Calculated properties

ordered Ta₀.₅Nb₀.₅N [P6̄m2] | PET-OMAD-S (machine-learned potential) (remark: without LO-TO splitting) | highest Γ-point phonon frequency: 594 1/cm
In₆N₅P [Cm] | MACE-MPA-0 (machine-learned potential) (remark: without LO-TO splitting) | highest Γ-point phonon frequency: 518 1/cm
ordered ZnSe₀.₅S₀.₅ [P3m1], uniaxially strained by -1% along [112̄0] | r²SCAN+D3(BJ)-ATM (remark: without LO-TO splitting) | highest Γ-point phonon frequency: 339 1/cm
ordered In₀.₇₅Ga₀.₂₅P [P4̄m2], biaxially strained by -1.6% in the (001) plane | MACE-MPA-0+D3(BJ) (machine-learned potential) (remark: without LO-TO splitting) | highest Γ-point phonon frequency: 356 1/cm
Y2ScInN4 [I4/mmm], +2% biaxial strain in the (110) plane | PET-OMAD-S+D3(BJ) (machine-learned potential) (remark: without LO-TO splitting) | highest Γ-point phonon frequency: 493 1/cm
sodium auride [Fd3̄m], at the lattice parameters of NaIn | GGA-PBEsol (remark: without LO-TO splitting) | highest Γ-point phonon frequency: 192 1/cm
4H-Ge [P63/mmc], +1% biaxial strain in the (0001) plane | PW91 (remark: without LO-TO splitting) | highest Γ-point phonon frequency: 267 1/cm [experiment: unstrained Ge (diamond type, Fd-3m): highest zone-centre phonon 301 cm⁻¹ (Raman scattering)]
AsScSeTe₂ [R3m] | PET-OMAD-S+D3(BJ) (machine-learned potential) (remark: without LO-TO splitting) | highest Γ-point phonon frequency: 266 1/cm
CsH [Pm-3m] | PBE+D3(BJ) (remark: without LO-TO splitting) | highest Γ-point phonon frequency: 339 1/cm
cubic tungsten monocarbide, biaxially strained by -1.5% in the (110) plane | rev-vdW-DF2 (remark: without LO-TO splitting) | highest Γ-point phonon frequency: 471 1/cm
Al₂Ga₂PSb₃ [P4̄m2], at the lattice parameters of Ga₂Al₂AsSb₃ | MACE-MPA-0 (machine-learned potential) (remark: without LO-TO splitting) | highest Γ-point phonon frequency: 301 1/cm
Al₄CuRh [P4/mmm] | PET-OMat-S (machine-learned potential) (remark: without LO-TO splitting) | highest Γ-point phonon frequency: 378 1/cm
magnesium silver antimonide [F4̄3m], biaxially strained by +2.4% in the (001) plane | GGA-PBEsol (remark: without LO-TO splitting) | highest Γ-point phonon frequency: 194 1/cm
Al₂Mg [Fd3̄m] | GGA-PBE (remark: without LO-TO splitting) | highest Γ-point phonon frequency: 434 1/cm
Al₃InN₈Sc₄ [C2/m] | GGA-PBE (remark: without LO-TO splitting) | highest Γ-point phonon frequency: 680 1/cm
C₂InNb [P6₃mc] | GGA-PBEsol (remark: without LO-TO splitting) | highest Γ-point phonon frequency: 811 1/cm
cubic diamond (carbon), biaxially strained by -1% in the (001) plane | GFN1-xTB (tight binding) (remark: without LO-TO splitting) | highest Γ-point phonon frequency: 1341 1/cm [experiment: unstrained C (diamond, Fd-3m): highest zone-centre phonon 1332 cm⁻¹ (single crystal, Raman)]
AlGa₃In₂N₆ [P3m1] | GFN1-xTB (tight binding) (remark: without LO-TO splitting) | highest Γ-point phonon frequency: 511 1/cm
trigonal tellurium [P3₁21] | PBE+D4 (remark: without LO-TO splitting) | highest Γ-point phonon frequency: 136 1/cm [experiment: highest zone-centre phonon 141 cm⁻¹ (Raman at room temperature)]
hafnium oxysulfide [P2₁3] | GGA-PBEsol (remark: without LO-TO splitting) | highest Γ-point phonon frequency: 606 1/cm
ordered Mg₀.₅Zn₀.₅Se [Cm] | MACE-MPA-0 (machine-learned potential) (remark: without LO-TO splitting) | highest Γ-point phonon frequency: 273 1/cm
GeHf₅N₈ [I4̄] | r²SCAN (remark: without LO-TO splitting) | highest Γ-point phonon frequency: 802 1/cm
Fe₂NiPt [Cmmm] | MACE-MPA-0 (machine-learned potential) (remark: without LO-TO splitting) | highest Γ-point phonon frequency: 256 1/cm
rock-salt TiN [Fm-3m], +1% uniaxial strain along [001] | PET-OMat-S (machine-learned potential) (remark: without LO-TO splitting) | highest Γ-point phonon frequency: 491 1/cm